| Compound | Symmetry | System | Functional | Remark | Result | experimental value |
|---|---|---|---|---|---|---|
| HfO6ScTa | P42nm | uniaxially strained by +4.5% along [100], zero transverse strain | GW (G0W0 from r²SCAN) | - | computed bandgap energy 5.02 eV | - |
| stannite Cu2HgSe4Sn | I-42m | +1.5% strain applied along the [110] axis | N12 | - | V/N 24.6 Å³ per atom | unstrained Cu2HgSe4Sn (I-42m): volume = 24.25 Å³/atom (diffraction) |
| NaSeTeTl | I212121 | - | DFT (r2SCAN) | - | transverse acoustic velocity v_T in polycrystalline form 1.077 km/s; Debye temperature from elastic constants 110.0 K | - |
| Li2Ta3 | I4/mmm | - | DFT-PBEsol | - | lowest zone-center optical phonon frequency (negative if imaginary) 91.21 cm⁻¹ | - |
| Rh5Zn | P4/mmm | +2.4% biaxial strain in the (001) plane | DFT (LDA) | - | density of states within about 0.2 eV of the Fermi energy 1.278 states/eV per atom; strain energy 15.64 meV/atom; mean in-plane normal stress in the tension-positive convention 7.176 GPa | - |
| KLiNaS4V | I-4 | - | DFT (r2SCAN) | - | average electron effective mass 1.52 m_e | - |
| ordered LaAl0.5Ga0.5 | C2 | - | SCAN | - | density of states within about 0.4 eV of the Fermi energy 0.987 states/eV per atom | - |
| ordered Ta0.5Nb0.5Mo | C2/m | - | SevenNet-0 (machine-learned potential) | without LO-TO splitting | highest-frequency Γ mode without LO–TO splitting 181 cm⁻¹ | - |
| CHfInSc2 | P4/mmm | +1% strain applied along the [110] axis | MACE-MPA-0 (machine-learned potential) | - | strain energy 1.129 meV/atom; tension-positive uniaxial stress 1.927 GPa | - |
| As2NSr4 | I4/mmm | - | DFT-PBEsol | - | E_form -0.94 eV/atom | - |
| In5P3As2 | Imm2 | - | PET-OMAD-S (machine-learned potential) | without LO-TO splitting | highest-frequency Γ mode without LO–TO splitting 322 cm⁻¹ | - |
| CoFeMnNi | I-4m2 | - | DFT-PBEsol | doubtful | computed bandgap energy 0.00 eV | - |
| As2CsMg2Na | P4mm | - | DFT (r2SCAN) | - | V/N 29.2 Å³ per atom | - |
| B-V2O5 | C2/c | +4.5% shear strain between [001] and [010] | DFT-PBEsol | without LO-TO splitting | highest-frequency Γ mode without LO–TO splitting 951 cm⁻¹ | unstrained V2O5 (Pmmn): highest zone-centre phonon = 992 cm⁻¹ (Raman spectroscopy) |
| Ba2O6SnZr | Fm-3m | under an applied pressure of 4.5 GPa | rigid-ion Morse (force field) | - | V/N 14.0 Å³ per atom | - |
| CoNi7Ti4 | P2/m | - | EAM (force field) | doubtful: the cell and its end members may not have kept one structure | energy relative to the composition-weighted average of TiCo2 and TiNi2 in their Fd-3m forms 0.098 meV/atom | - |